{"compound": "Hf6RuPb2", "space_group": "P-62m", "method": "r²SCAN", "ρ [g cm⁻³]": 13.50, "decomposition energy ΔEd (compound minus competing phases) [meV per atom]": 14, "crystal binding energy relative to isolated atoms [eV atom⁻¹]": 5.83, "Fermi-level density of states [per eV per atom]": 0.72}
{"compound": "cubic perovskite NaMoO₃", "method": "r2SCAN+rVV10", "formation energy per atom [eV atom⁻¹]": -2.22}
{"compound": "VO₂F", "space_group": "Pc", "method": "at 0 K, PBEsol", "largest component of the clamped Pockels tensor [pm/V]": 74.59, "maximum n³r (clamped) [pm/V]": 1042.0, "maximum clamped n³r/ε (ε along the applied field) [pm/V]": 46.57}
{"compound": "1T-TaSe₂", "method": "vdW-DF3-opt2", "formation energy per atom [eV atom⁻¹]": -0.80}
{"compound": "Li3IBr2", "space_group": "P-3m1", "method": "r²SCAN", "ρ [g cm⁻³]": 3.73, "decomposition energy ΔEd (compound minus competing phases) [meV per atom]": 30, "crystal binding energy relative to isolated atoms [eV atom⁻¹]": 3.04}
{"compound": "Li₂MgIrGe", "space_group": "R3m", "method": "r2SCAN with spin-orbit coupling", "average spin splitting at the Fermi level (r2SCAN) [meV]": 273}
{"compound": "NaAg₂SbO₄", "space_group": "P2/c", "system": "temperature: 300", "method": "Boltzmann equation in r2SCAN", "lattice thermal conductivity (κxx + κyy + κzz)/3 at 300 K (r2SCAN, BTE) [W/(m·K)]": 1.28}
{"compound": "KAlH₂F₂", "space_group": "P4/mbm", "method": "the Bethe-Salpeter equation (on r2SCAN's bands)", "Eb^BSE (lowest singlet exciton) [eV]": 1.040, "exciton singlet–triplet splitting [meV]": 484.7}
{"compound": "Li₂ScBe₃Si₃", "space_group": "P6̄m2", "method": "r²SCAN", "formation energy per atom [eV atom⁻¹]": -0.21}
{"compound": "Ho₂MgSi₂", "space_group": "P4/mbm", "method": "r²SCAN", "ρ [g cm⁻³]": 6.41, "decomposition energy ΔEd (compound minus competing phases) [meV per atom]": -51, "Fermi-level density of states [per eV per atom]": 0.27}
{"compound": "SbTeI", "space_group": "Pnma", "method": "an optimally tuned hybrid (PBE-based)", "optimally tuned αSR [%]": 32.3, "⟨r²⟩ − ⟨r⟩² of the Wannier function used for tuning [Å²]": 3.17}
{"compound": "wolframite-type MgWO₄", "expt.": "formation enthalpy -345.2 kcal/mol (298 K)", "method": "r2SCAN+rVV10", "formation energy per atom [eV atom⁻¹]": -2.70}
{"compound": "Zr₂TiTaP₂", "space_group": "Immm", "method": "r²SCAN", "ρ [g cm⁻³]": 7.78, "decomposition energy ΔEd (compound minus competing phases) [meV per atom]": 26, "crystal binding energy relative to isolated atoms [eV atom⁻¹]": 6.31, "Fermi-level density of states [per eV per atom]": 0.40}
{"compound": "AgBeF₃", "space_group": "Cmc2₁", "method": "HSE", "calculated band gap [eV]": 3.88}
{"compound": "Zr₂Cu", "space_group": "I4/mcm", "method": "GGA-PBEsol", "ω_log [meV]": 11.0, "intrinsic London penetration depth [nm]": 85, "clean-limit coherence length [nm]": 7, "superconducting gap variation over the Fermi surface [%]": 34, "twice the first moment of the Eliashberg function α²F(ω) [meV²]": 284}
{"compound": "CaPb3", "space_group": "Pm-3m", "expt.": "volume 29.25 Å³/atom (diffraction)", "method": "r²SCAN", "atomic volume [Å3/atom]": 29.7}
{"compound": "Rb2CuTaS4", "space_group": "Fddd", "method": "r²SCAN", "formation energy per atom [eV atom⁻¹]": -1.28}
{"compound": "Ca₄YO₄N", "space_group": "I4/mmm", "method": "r2SCAN+rVV10", "magnetic moment [μ_B/atom]": 0.00}
{"compound": "Na₂Ba₄O₄(O₂)", "space_group": "R3m", "method": "r²SCAN", "formation energy per atom [eV atom⁻¹]": -2.19}
{"compound": "PtB", "space_group": "P63/mmc", "method": "r²SCAN", "magnetic moment [μ_B/atom]": 0.00}
{"compound": "Y₆NiI₁₀", "space_group": "P1̄", "method": "r2SCAN+rVV10 with independent particles and HSE06's gap, where absorption reaches 1 per μm", "remark": "by direct transitions alone, 0.13 eV above the indirect gap", "absorption onset (α = 1 μm⁻¹) [eV]": 1.00}
{"compound": "Sr₂Au₉", "space_group": "Pmmm", "method": "GGA-PBEsol", "magnetic moment [μ_B/atom]": 0.00}
{"compound": "CaGeAsBr₃", "space_group": "P3m1", "method": "HSE", "calculated band gap [eV]": 1.79}
{"compound": "Rb3TaO4", "space_group": "I-42m", "method": "r²SCAN", "magnetic moment [μ_B/atom]": 0.00}